First-principles data

Ba2GdInTe5 (Cmc21); HSE06+D3; local spin moment on Gd: 7.04 μB
GdAs (Fm-3m, cubic); PBE0; local spin moment on Gd: 7.04 μB
GdSi (Pnma, orthorhombic); vdW-DF2; local spin moment on Gd: 7.02 μB
Rh2GdSi2 (I4/mmm, tetragonal); vdW-DF3-opt2; local spin moment on Gd: 7.00 μB
orthorhombic FeGdO3; r2SCAN+D3; local spin moment on Gd: 6.85 μB; local spin moment on Fe: 3.79 μB
Gd4GaSbS9 (Aea2); LAK; local spin moment on Gd: 7.00 μB
Pd3Gd (Pm-3m, cubic); vdW-DF-cx; local spin moment on Gd: 6.93 μB
CsCl-type RhGd; r2SCAN+rVV10; local spin moment on Gd: 7.08 μB; local spin moment on Rh: 0.34 μB
gadolinium gallium garnet (Ga5Gd3O12); HSEsol; local spin moment on Gd: 6.89 μB
Ca4GdO10B3 (Cm, monoclinic); PBE+D3; local spin moment on Gd: 6.77 μB
Ru2Gd (P63/mmc, hexagonal); BEEF-vdW; local spin moment on Gd: 7.00 μB; local spin moment on Ru: 0.20 μB
NbGdBa2O6 double perovskite (I4/m, tetragonal); DFT-PBE; local spin moment on Gd: 6.78 μB
orthorhombic MnGdO3; DFT (LDA); local spin moment on Gd: 6.73 μB; local spin moment on Mn: 2.60 μB
ZnGdCsTe3 (Cmcm, orthorhombic); HSEsol; local spin moment on Gd: 7.04 μB
Ag2Gd (I4/mmm, tetragonal); rev-vdW-DF2; local spin moment on Gd: 6.98 μB
GdPt (Pnma); vdW-DF-cx; local spin moment on Gd: 6.96 μB
In3Gd (Pm-3m, cubic); LAK; local spin moment on Gd: 7.17 μB
CsGdHgSe3 (Cmcm); r2SCAN+rVV10; local spin moment on Gd: 6.99 μB
NiGd (Cmcm, orthorhombic); B3LYP; local spin moment on Gd: 7.10 μB; local spin moment on Ni: 0.09 μB; vs experimental value: ordered moment 0.12 μB (for Ni, roughly, spin and orbital parts together, opposite to the Gd moments, at 25 K, by x-ray magnetic circular dichroism, on a polycrystal)
GdNO5H2 (P21, monoclinic); rev-vdW-DF2; local spin moment on Gd: 6.84 μB
cubic Laves phase Fe2Gd; DFT (LDA); local spin moment on Gd: 7.09 μB; local spin moment on Fe: 1.53 μB
ScGdS3 (Pnma, orthorhombic); B3LYP; local spin moment on Gd: 6.98 μB
GdN (Fm-3m, cubic); DFT-PBEsol; local spin moment on Gd: 6.85 μB; vs experimental value: GdN (Fm-3m): ordered moment 7 μB (film, 79.4 nm, for Gd, SQUID saturation magnetisation)
VGdO4 (I41/amd, tetragonal); vdW-DF2; local spin moment on Gd: 6.84 μB